First-principles data

With evGW0@PBEsol, we obtain for SrLa₂Te₂F₄ (space group #139) a computed minimum vertical band gap of 2.111 eV.

Calculations on wurtzite BAs (space group P63mc) (+1% biaxial strain in the (10-10) plane) with r2SCAN yield a computed minimum vertical band gap of 2.348 eV. As measured, unstrained BAs (zinc blende, F-43m) has a smallest direct gap of 4.12 eV (300 K, spectroscopic ellipsometry).

With PET-OMat-S (machine-learned potential), we obtain for Zr₂TiMo₃N₆ (space group #149) an elastic stiffness c44 of 184.7 GPa, a VRH Poisson's ratio of 0.259, a vL (polycrystal) of 8.022 km s⁻¹, a transverse wave speed cT in a polycrystalline solid of 4.576 km s⁻¹ and a θD from the mean sound velocity of 685.5 K.

With r2SCAN, we obtain for ordered KBa₀.₅Sr₀.₅I₃ (space group #146) (biaxial ε∥ = -1.5%, (0001) plane) a mean atomic volume of 50.1 Å3/atom.